DFT results

When HfPd8 in I4/mmm, no. 139 (+1% [001] uniaxial strain) is calculated with AM05, the density of states within about 0.2 eV of the Fermi level is 0.986 states/eV per atom.
When Pt3CuGe6 in R-3m, no. 166 (+1% [0001] uniaxial strain) is calculated with TPSS, the density of states within about 0.2 eV of the Fermi level is 0.343 states/eV per atom.
We ran DFT (PBEsol) on VMoNi8 in P4/m, no. 83 (-0.8% [100] uniaxial strain) and found that its density of states within about 0.2 eV of the Fermi level is 1.185 states/eV per atom, its energy relative to the unstrained cell is 0.460 meV/atom and its uniaxial stress, positive in tension is -1.487 GPa.
When Nb3WMo3 in Fmm2, no. 42 (-2.25% [010] uniaxial strain, lateral dimensions fixed) is calculated with DFT (PBEsol), the density of states within about 0.2 eV of the Fermi level is 0.582 states/eV per atom, the energy relative to the unstrained cell is 10.82 meV/atom and the uniaxial stress, positive in tension is -9.055 GPa.
When BiFeO3 (bismuth iron oxide) in R3m, no. 160 is calculated with optB88-vdW, the density of states within about 0.2 eV of the Fermi level is 0.731 states/eV per atom, the spin polarisation near the Fermi level is -58.35 % and the largest spin moment on one atom is 3.657 μB. Experimentally, BiFeO3 (R3c) has an ordered moment of 3.9 μB (for Fe, give or take 0.2, including the spin that spreads onto neighbouring oxygen, at 5 K, by inelastic neutron scattering, on a single crystal).
We ran r2SCAN meta-GGA on Hf2Mn6B in Fm-3m, no. 225 and found that its density of states within about 0.2 eV of the Fermi level is 0.564 states/eV per atom, its spin polarisation near the Fermi level is -64.24 % and its largest spin moment on one atom is 2.873 μB.
When Nb5CN4 in R-3m, no. 166 (P = 6 GPa) is calculated with r2SCAN meta-GGA (remark: doubtful), the density of states within about 0.2 eV of the Fermi level is 0.438 states/eV per atom.
When TiAgPtAl in I-4m2 (on the lattice of TiCoPtAl) is calculated with HSE06 hybrid DFT, the density of states within about 0.2 eV of the Fermi level is 0.171 states/eV per atom and the mean Fermi velocity is 2.914 10⁵ m/s.
We ran DFT (PBEsol) on HfSiTe (hafnium silicon telluride) in P4/nmm, no. 129 (lattice fixed to that of HfSiSe) and found that its density of states within about 0.2 eV of the Fermi level is 0.237 states/eV per atom, its shear modulus (Hill average) is 105.8 GPa, its Young's modulus (Hill average) is 265.5 GPa, its elastic constant C11 is 282.8 GPa, its elastic constant C12 is 146.3 GPa and its elastic constant C13 is 134.6 GPa.
When D019 Ni3In is calculated with DFT-LDA, the density of states within about 0.2 eV of the Fermi level is 1.131 states/eV per atom, the spin polarisation near the Fermi level is -38.81 % and the largest spin moment on one atom is 0.159 μB.
When NbCo2B4 in Immm, no. 71 is calculated with DFT (PBEsol), the density of states within about 0.2 eV of the Fermi level is 0.290 states/eV per atom, the shear modulus (Hill average) is 205.5 GPa, the Young's modulus (Hill average) is 504.8 GPa, the Poisson's ratio (Hill average) is 0.228, the longitudinal speed of sound in a polycrystal is 8.961 km/s and the transverse speed of sound in a polycrystal is 5.318 km/s.
When Al3BiTe2 in I4/mmm, no. 139 is calculated with optB88-vdW, the density of states within about 0.2 eV of the Fermi level is 0.352 states/eV per atom.